Calculations on intermetallic TaRuFeAl (F$\bar{4}$3m, #216) with PET-OMat-S+D3(BJ) (machine-learned potential) (remark: without LO-TO splitting) yield a highest optical phonon frequency at Γ of 328 1/cm.
Experimentally, NiSn (P63/mmc) has a volume of 18.18 Å³/atom (diffraction). With GGA-PBEsol, we obtain for intermetallic NiSn (P6$_3$/mmc, #194) a volume of 16.8 Å3/atom.
With GGA-PBEsol, we obtain for a neutral Cu antisite on the Mg site (CuMg) in ZnCuAgY$_3$Mg$_3$ (P$\bar{6}$, #174) (27-atom cell) a D(E) averaged from about 0.4 eV below to about 0.4 eV above E$_F$ of 0.837 states/eV per atom.
With HSE, we obtain for Sr$_2$Pd$_4$As$_3$ (strontium palladium arsenide) (I$\bar{4}$m2, #119) (remark: doubtful: it includes the strain energy of another functional's geometry) an E$_f$ of -0.97 eV per atom.
With rev-vdW-DF2, we obtain for the (100) surface of In2Al3Sb5 (Imm2) (8.9 Å film) an electron affinity (EA) of 4.09 eV.
Calculations on HgAlGaSe$_2$ (mercury aluminum gallium selenide) (C2/m, #12) with GGA-PBEsol yield a volume of 26.5 Å3/atom.
Calculations on an intermetallic Ta$_5$W$_6$Mo(001) slab (Immm, #71) (6.8 Å film) with GGA-PBEsol yield an electron work function of 4.84 eV.
With GGA-PBEsol, we obtain for intermetallic AgSn$_4$ (P4/nbm, #125) an E$_f$ of -0.03 eV per atom.
With GGA-PBEsol, we obtain for Ge3STe2 (P1) an a of 4.046 angstrom, a unit-cell edge length b of 6.951 angstrom and a lattice constant c of 11.06 angstrom.
With PET-OMat-S (machine-learned potential), we obtain for a neutral S-on-Pt antisite (6-fold site) in Pt2AgS3 (P-3m1) (36-atom cell, from the pure elements) a formation energy of 1.94 eV.
Calculations on a scandium(II) oxide(10$\bar{1}$0) slab (R$\bar{3}$m, #166) (9.5 Å film) with MACE-MPA-0 (machine-learned potential) yield a specific surface energy of 0.56 J/m^2.
Calculations on FeBaO$_6$I (P312, #149) with HSE12s (remark: not the ground state) yield a theoretical E$_{gap}$ of 3.78 eV.
Calculations on an intermetallic Nb$_6$PtGa(100) slab (I4/mmm, #139) (4.8 Å film) with r²SCAN yield an avg. NN distance r$_{NN}$ of 2.638 angstrom, a height difference between the highest and lowest nuclei in the film of 3.100 angstrom and a shortest interatomic distance of 2.599 angstrom.
With optPBE-vdW, we obtain for P replacing Se (PSe) in AgAlSnSe$_4$ (silver aluminum tin selenide) (I$\bar{4}$, #82) (1 in 20) a total spin moment per cell of 0.999 μB and a maximum atom-resolved spin moment of 0.299 μB.
Calculations on an orthorhombic nickel monogermanide(010) slab (Pnma, #62) (5.1 Å film) with r²SCAN yield an avg. NN distance r$_{NN}$ of 2.299 angstrom, a height difference between the highest and lowest nuclei in the film of 3.286 angstrom and a shortest interatomic distance of 2.293 angstrom.
With HSE, we obtain for Lu replacing Yb (LuYb) in cubic Laves phase Ir$_2$Yb (1 in 8) a D(E) averaged from about 0.4 eV below to about 0.4 eV above E$_F$ of 0.490 states/eV per atom.
With GGA-PBEsol, we obtain for Zr2Pd3NiAl2 (P3m1) a D(E) averaged from about 0.4 eV below to about 0.4 eV above E$_F$ of 0.588 states/eV per atom.
Calculations on a TiZr$_2$GeO$_8$(100) slab (Imm2, #44) (9.9 Å film) with HSE yield a theoretical lowest direct bandgap of 3.252 eV.
With mTASK, we obtain for AuNi4Ho (F-43m) (remark: doubtful: the run may have ended in a false, metastable or unconverged electronic or spin state) a D(E) averaged from about 0.4 eV below to about 0.4 eV above E$_F$ of 1.442 states/eV per atom, a spin polarization P close to the Fermi level of -60.21 % and a maximum atom-resolved spin moment of 3.768 μB.
With PET-OMAD-S (machine-learned potential), we obtain for Lu replacing Sc (LuSc) in LaScP (lanthanum scandium phosphide) (I4/mmm, #139) (1 in 10) a ΔE$_{sub}$ of 0.28 eV.
With HSE, we obtain for Na substituting for Ta (next to 4 N and 2 O) in TaNO (C2/m) (1 in 16) an a of 13.22 angstrom, a unit-cell edge length b of 3.878 angstrom, a lattice constant c of 6.735 angstrom, a mean distance between the dopant and its 6 nearest neighbours of 2.532 angstrom and a lattice volume change on a per-atom basis of 3.666 %.
With HSE, we obtain for C replacing Ge (CGe) (site 1 of 11) in Ge$_{11}$Si$_5$ (P1, #1) (1 in 44) (remark: doubtful: the cell isn't fully relaxed) a theoretical largest gap near E$_F$ of 0.959 eV and a theoretical energy gap between occupied and unoccupied states of 0.959 eV.
With HSEsol, we obtain for a neutral Au vacancy in La2AuSb4 (P-4m2) (28-atom cell) a D(E) averaged from about 0.4 eV below to about 0.4 eV above E$_F$ of 0.343 states/eV per atom.
Calculations on La$_3$Au$_2$Si$_4$ (lanthanum gold silicide) (C2/m, #12) with r²SCAN yield an a of 11.43 angstrom, a unit-cell edge length b of 4.266 angstrom, a lattice constant c of 8.525 angstrom, a ρ$_{calc}$ of 7.463 g/cm³, an avg. NN distance r$_{NN}$ of 2.703 angstrom and an angle between the a and c axes of the conventional cell of 98.90 deg.
Calculations on the (100) surface plane of ZrMnGe$_2$ (zirconium manganese germanide) (P4/nmm, #129) (11.2 Å film) with GGA-PBEsol yield a specific surface energy of 1.99 J/m^2.
With LDA, we obtain for Sb replacing Sn (SbSn) (site 1 of 6) in Sn$_3$Ge$_2$ (tin germanide) (C2, #5) (1 in 18) (remark: doubtful: it includes the strain energy of another functional's geometry) a ΔE$_{sub}$ of 0.36 eV.
With GGA-PBEsol, we obtain for the (110) surface of SnAu (Pm-3m) (9.9 Å film) a D(E) averaged from about 0.2 eV below to about 0.2 eV above E$_F$ of 0.446 states/eV per atom.
Calculations on intermetallic TaTi$_{19}$Rh$_{12}$ (I4/mmm, #139) with r²SCAN yield a D(E) averaged from about 0.4 eV below to about 0.4 eV above E$_F$ of 0.795 states/eV per atom.
Calculations on an atomically thin sheet of Sn$_4$GeS$_4$Se$_6$ (Cm, #8) (1 layer) with r2SCAN+D3(BJ) yield a theoretical E$_{gap}$ of 0.94 eV.
With LDA, we obtain for an atomically thin sheet of Sn$_2$ZrSSe$_5$ (Cm, #8) (2 layers) (remark: doubtful) an electron affinity (EA) of 5.84 eV.
Calculations on the (11-20) surface of Au2CuSn3 (P6322) (3.7 Å film) with HSE (remark: doubtful) yield an electron work function of 4.45 eV.
With MACE-MPA-0 (machine-learned potential), we obtain for a neutral Br monovacancy (VBr) in a sheet of YHBrI (36-atom cell, from the pure elements) a formation energy of 3.35 eV.